DFT results

Within PBEsol, LiSbTe$_{2}$ (space group R$\bar{3}$m, rhombohedral) is found to have a lattice parameter a of 4.273 Å, a cell length c of 20.77 Å, a density of 5.823 g/cm^3 and a mean nearest-neighbor separation of 2.994 Å. Ti$_{2}$CS$_{2}$ (space group I4/mmm, tetragonal) was studied in r2SCAN+rVV10, where its lattice parameter a equals 4.050 Å, its cell length c equals 10.79 Å, its density equals 3.223 g/cm^3, its mean nearest-neighbor separation equals 2.231 Å, its d$_{min}$(S–first shell) equals 2.539 Å and its longest center-to-vertex distance in the S coordination polyhedron equals 2.539 Å. When unstrained TaN (ε, hexagonal, P-62m) is measured, a = 5.191, c = 2.906 Å and the density is 13800 kg/m³, or 13.8 g/cm³. Within PBEsol, epsilon-tantalum mononitride (space group P$\bar{6}$2m, hexagonal) (biaxial ε$_{∥}$ = +1%, (0001) plane) is found to have a lattice parameter a of 5.229 Å, a cell length c of 2.880 Å, a density of 14.24 g/cm^3, a mean nearest-neighbor separation of 2.087 Å, a d$_{min}$(N–first shell) of 2.049 Å and a longest center-to-vertex distance in the N coordination polyhedron of 2.161 Å. Within r2SCAN+D3(BJ), Mo3ReS4Se4 (space group Pm, no. 6) (ε_biax = -2.4% in the (001) plane) is found to have a lattice parameter a of 5.464 Å, a lattice parameter b of 3.146 Å, a cell length c of 12.88 Å, a density of 6.890 g/cm^3, a mean nearest-neighbor separation of 2.420 Å and a d$_{min}$(Mo–first shell) of 2.380 Å. Within PBE, Tl$_{2}$BiSbTe$_{4}$ (space group C2/m, monoclinic) is found to have a lattice parameter a of 16.04 Å, a lattice parameter b of 4.533 Å, a cell length c of 7.852 Å, a density of 7.367 g/cm^3, a mean nearest-neighbor separation of 3.198 Å and a lattice parameter β (conventional cell) of 99.36 deg. ordered NiSe$_{0.5}$S$_{0.5}$ (space group P$\bar{6}$m2, hexagonal) (+2% [1$\bar{1}$00] uniaxial strain) was studied in PBE, where its lattice parameter a equals 3.612 Å, its cell length c equals 5.222 Å, its density equals 6.534 g/cm^3, its mean nearest-neighbor separation equals 2.414 Å, its d$_{min}$(S–first shell) equals 2.397 Å and its longest center-to-vertex distance in the S coordination polyhedron equals 2.465 Å. When TaB2 (P6/mmm) is measured, a = 3.09, c = 3.24 Å (C32) and the density is 12.6 g/cm³ (AlB2 type, X-ray). Within PBE, AlB2-type TaB2 (space group P6/mmm) is found to have a lattice parameter a of 3.099 Å, a cell length c of 3.330 Å, a density of 12.15 g/cm^3 and a mean nearest-neighbor separation of 2.007 Å. Experimentally, CrB (Cmcm) has a = 2.967, b = 7.868, c = 2.931 Å (Guinier-Hägg X-ray diffraction, on the paper's own axes) and a density of 6.17 g/cm³ (orthorhombic). Within r2SCAN, orthorhombic chromium monoboride is found to have a lattice parameter a of 2.904 Å, a lattice parameter b of 7.794 Å, a cell length c of 2.901 Å, a density of 6.352 g/cm^3, a mean nearest-neighbor separation of 1.958 Å and a d$_{min}$(B–first shell) of 1.770 Å. As measured, KCo2In9 (P6/mmm) at ambient pressure has a = 8.791, c = 4.236 Å (293 K, diffraction). Within PBE, intermetallic KCo$_{2}$In$_{9}$ (space group P6/mmm, hexagonal) (under 2 GPa pressure) is found to have a lattice parameter a of 8.771 Å, a cell length c of 4.224 Å, a density of 7.024 g/cm^3, a mean nearest-neighbor separation of 2.791 Å, a d$_{min}$(In–first shell) of 2.532 Å and a longest center-to-vertex distance in the In coordination polyhedron of 3.283 Å. As measured, SiO2 (P41212) has a = 4.973, c = 6.926 Å (α-cristobalite) and a density of 2.26 g/cm³ (cristobalite, X-ray density, phase in fly ash sintered at 1200 C, X-ray diffraction). Within PBE, α-cristobalite silicon dioxide (space group P4$_{1}$2$_{1}$2, tetragonal) is found to have a lattice parameter a of 5.092 Å, a cell length c of 7.111 Å, a density of 2.165 g/cm^3, a mean nearest-neighbor separation of 1.625 Å, a d$_{min}$(O–first shell) of 1.625 Å and a longest center-to-vertex distance in the O coordination polyhedron of 1.625 Å. ordered Ta$_{0.5}$Nb$_{0.5}$W (space group P2/m, monoclinic) (-2% [100] uniaxial strain) was studied in PBEsol, where its lattice parameter a equals 2.724 Å, its lattice parameter b equals 4.565 Å, its cell length c equals 5.340 Å, its density equals 16.28 g/cm^3, its mean nearest-neighbor separation equals 2.724 Å and its d$_{min}$(Ta–first shell) equals 2.724 Å. Within r2SCAN+D3(BJ), WMoS4 (space group P-6m2) (+1% uniaxial strain along [0001]) is found to have a lattice parameter a of 3.168 Å, a cell length c of 12.48 Å, a density of 6.246 g/cm^3, a mean nearest-neighbor separation of 2.403 Å, a d$_{min}$(S–first shell) of 2.401 Å and a longest center-to-vertex distance in the S coordination polyhedron of 2.406 Å. Within PBEsol, NbNO (space group I4$_{1}$md, tetragonal) is found to have a lattice parameter a of 3.904 Å, a cell length c of 10.17 Å, a density of 5.266 g/cm^3, a mean nearest-neighbor separation of 1.929 Å, a d$_{min}$(Nb–first shell) of 1.914 Å and a longest center-to-vertex distance in the Nb coordination polyhedron of 2.051 Å. the scandium aluminum indium nitride ScAlIn$_{2}$N$_{4}$ (space group P2/m, monoclinic) (biaxial ε$_{∥}$ = -1%, (001) plane) was studied in PBE, where its lattice parameter a equals 5.469 Å, its lattice parameter b equals 3.170 Å, its cell length c equals 5.553 Å, its density equals 6.528 g/cm^3, its mean nearest-neighbor separation equals 2.193 Å and its d$_{min}$(In–first shell) equals 2.264 Å. BiSbSTe$_{2}$ (space group R3m, rhombohedral) was studied in PBE+D3(BJ), where its lattice parameter a equals 4.196 Å, its cell length c equals 28.93 Å, its density equals 6.979 g/cm^3, its mean nearest-neighbor separation equals 2.927 Å, its d$_{min}$(Bi–first shell) equals 3.026 Å and its longest center-to-vertex distance in the Bi coordination polyhedron equals 3.278 Å. AgInB$_{2}$C$_{2}$ (space group P$\bar{3}$m1, trigonal) (under 3 GPa pressure) was studied in PBEsol, where its lattice parameter a equals 2.800 Å, its cell length c equals 9.452 Å, its density equals 6.945 g/cm^3, its mean nearest-neighbor separation equals 1.986 Å and its average of the 18 shortest interatomic distances from the Ag site equals 2.707 Å.